HSEsol gives Sn2SeCTe5 [P3m1] (on the lattice of Ge2SeCTe5) a calculated bandgap of 0.00 eV.

DFT (PBE) predicts that Ti3Zn [Pmm2] (-0.75% biaxial strain in the (001) plane) has a volume of 16.4 Å^3/atom.

In the lab, Ni (fcc, Fm-3m) shows an ordered moment of 0.6 μB (for Ni, 0 K, neutron diffraction). rSCAN predicts that hcp nickel has a D(E) averaged from about 0.2 eV below to about 0.2 eV above E_F of 1.637 states/eV per atom, a spin polarization P close to the Fermi level of -82.60 %, a largest atomic spin magnetic moment of 0.718 μ_B and an E − E_fcc of 44.60 meV/atom.

In experiments on Ti (P63/mmc), the volume is 17.66 Å³/atom (diffraction). DFT (r2SCAN) predicts that titanium [P6/mmm, #191] has a volume of 17.0 Å^3/atom.

DFT (LDA) predicts that MnFePtNi5 [Immm, #71] has a net magnetic moment μ of 1.18 μB/atom.

GLLB-SC predicts that Ge2HfSiN4O2 [P1] has a hole eff. mass (directional harmonic avg.) of 4.193 m_0.

GFN1-xTB (tight binding) gives Ga2Al5P2As5 [R3m] (-4.5% uniaxial strain along [1-100]) a strain energy per atom of 12.26 meV/atom and a uniaxial stress (+ tensile, − compressive) of -3.842 GPa.

HSE03 gives Cu2InGaO4 [P-6m2] a calculated bandgap of 1.42 eV.

WC gives SnZn3Zr4O12 [Im-3] (on the lattice of SnZn3Ti4O12) a calculated bandgap of 3.38 eV.

DFT (PBEsol) predicts that NbMoN2 [P3m1, #156] has a formation energy from the elements of -0.60 eV/atom.

vdW-DF-cx predicts that ordered W0.5Mo0.5S1.5Te0.5 [P3m1, #156] (-3% biaxial strain parallel to (0001)) has a calculated bandgap of 0.57 eV.

MACE-MPA-0 (machine-learned potential) gives ordered Si0.5Ge0.25Sn0.25 [P-4m2, #115] (+1.5% biaxial strain parallel to (001)) a strain energy per atom of 3.043 meV/atom and a half-trace of the in-plane stress tensor (compression negative) of 1.299 GPa.

HSE06@PBE gives a freestanding sheet of MoSSe a calculated lowest direct band-gap energy E_dir of 2.269 eV.

LAK predicts that ordered W0.5Mo0.5SiC2 [P3m1, #156] has a D(E) averaged from about 0.2 eV below to about 0.2 eV above E_F of 0.364 states/eV per atom.

AM05 gives KMgScN2 [P-4m2] a hole eff. mass (directional harmonic avg.) of 1.637 m_0, a Voigt–Reuss–Hill shear modulus of 22.74 GPa, a Young's modulus (Voigt–Reuss–Hill average) of 59.27 GPa, a C11 of 125.4 GPa and a C12 of 60.44 GPa.

DFT (LDA) gives GeScSbS4 [R3m, #160] a volume of 20.5 Å^3/atom.

LAK predicts that ordered CaZr0.5Ti0.5O3 [Fm-3m, #225] (lattice fixed to that of Sr2ZrTiO6) has a calculated bandgap of 2.99 eV.

DFT (PBEsol) gives Ba2TiSnO6 [P4/mmm, #123] (+1% biaxial strain parallel to (110)) a volume of 13.5 Å^3/atom.

MEAM (force field) predicts that fcc palladium (-2% biaxial strain parallel to (001)) has a strain energy per atom of 6.115 meV/atom and a half-trace of the in-plane stress tensor (compression negative) of -3.529 GPa.

optB88-vdW gives calcite-type scandium borate (lattice fixed to that of InBO3) a calculated bandgap of 4.00 eV.

DFT (LDA) predicts that CuAlI3Br [Cm] has a hole eff. mass (directional harmonic avg.) of 0.800 m_0.

DFT (PBEsol) predicts that Co3CdN [Pm-3m] has a net magnetic moment μ of 0.61 μB/atom.

BLYP predicts that chalcopyrite zinc germanium arsenide [I-42d, #122] has a lowest q = 0 optical phonon frequency ν_opt (minus sign if imaginary) of 69.95 cm-1.

PBE+D3 predicts that AuCu3-type LaBi3 (remark: doubtful) has an average electron speed at the Fermi level of 8.423 10⁵ m/s.

DFT (PBEsol) predicts that Bi3SbSe3Te3 [Cm] has a formation energy from the elements of -0.26 eV/atom.

PET-OMat-S (machine-learned potential) gives AuBiTe2 [P3m1, #156] a formation energy from the elements of -0.01 eV/atom.

DFT (PBEsol) gives AlB2-type hafnium diboride [P6/mmm, #191] (remark: without LO-TO splitting) an ω_max(Γ) of 828 cm-1.

PET-OMat-S+D3(BJ) (machine-learned potential) gives HfSSe [P3m1, #156] a volume of 22.9 Å^3/atom.

DFT (PBE) predicts that silver antimony selenide [P4/mmm, #123] (+1.5% strain applied along the [110] axis) has a D(E) averaged from about 0.2 eV below to about 0.2 eV above E_F of 0.284 states/eV per atom and an average electron speed at the Fermi level of 4.171 10⁵ m/s.

MACE-MPA-0 (machine-learned potential) gives Sr4Al2PN [Amm2, #38] (remark: without LO-TO splitting) an ω_max(Γ) of 335 cm-1.

DFT (r2SCAN) predicts that Ge3N2P2 [Pm, #6] (+2% biaxial strain parallel to (001)) has a D(E) averaged from about 0.4 eV below to about 0.4 eV above E_F of 0.134 states/eV per atom.

PET-OMat-S+D3(BJ) (machine-learned potential) gives InSbSe2Te [R3m, #160] (remark: without LO-TO splitting) an ω_max(Γ) of 189 cm-1.